DFT results

Crystal & Symmetry & Case & Theory & Average volume per atom [Å³ per atom] & expt. \\
\hline
CuAgI$_2$ & P$\bar{4}$m2, #115 & - & SevenNet-0+D3(BJ) (machine-learned potential) & 30.0 & - \\
RbBa$_4$Sb$_3$O & I4/mcm, #140 & - & DFT-PBE & 37.9 & - \\
rock-salt NbC & Fm-3m & - & SCAN & 11.4 & volume = 11.16 Å³/atom (diffraction) \\
pyrochlore lead pyrotantalate & Fd$\bar{3}$m, #227 & - & MACE-MPA-0 (machine-learned potential) & 14.3 & - \\
SnZr$_2$WS$_8$ & P3m1, #156 & - & DFT (LDA) & 19.9 & - \\
PdAu & R$\bar{3}$m, #166 & [1$\bar{1}$00] axis strained uniaxially by -1.2% & EAM (force field) & 15.8 & - \\
CdSiS$_2$ & P$\bar{6}$m2, #187 & - & rev-vdW-DF2 & 22.4 & - \\
MgSc2GeO6 & P21/c & at 10 GPa & DFT-r2SCAN & 9.5 & - \\
C3Si5 & Pm & - & DFT-r2SCAN & 12.5 & - \\
TaTi3Zn2Si2 & Cmme & - & DFT-PBEsol & 14.6 & - \\
HfO2 & Pca21 & - & DFT-r2SCAN & 11.1 & HfO2 (P21/c): volume = 11.53 Å³/atom (diffraction) \\
Sr$_2$NbRuO$_6$ & P4/mbm, #127 & - & DFT-PBEsol & 12.4 & - \\
GeSi$_2$O$_6$ & C2, #5 & [001] axis strained uniaxially by -0.8% & rigid-ion Morse (force field) & 13.7 & - \\
CoZnO2 & Cm & -0.75% biaxial strain in the (001) plane & rigid-ion Morse (force field) & 11.7 & - \\
cubic dititanium carbide & - & biaxially strained by +0.8% in the (110) plane & GFN1-xTB (tight binding) & 12.8 & - \\
InHF$_2$ & P4/mmm, #123 & - & DFT-PBE & 16.9 & - \\